Simulation summary

When unstrained ZnO (P63mc) is measured, the volume is 11.90 Å³/atom (293 K, diffraction).
Task: estimate the DFT (r2SCAN) result for rock salt zinc(II) oxide in Fm-3m (uniaxially strained by -1.5% along [111]).
Answer: volume per atom 9.7 A^3/atom

Task: estimate the HSEsol result for Cu3AgCl4 in I-42m (ε_biax = -0.8% in the (001) plane).
Answer: volume per atom 20.5 A^3/atom

Task: estimate the DFT (PBEsol) result for Ga2SbP in P-4m2.
Answer: volume per atom 24.1 A^3/atom

Q: What does DFT (LDA) give for MgCdSSe in P3m1?
A: The volume per atom is 24.5 A^3/atom.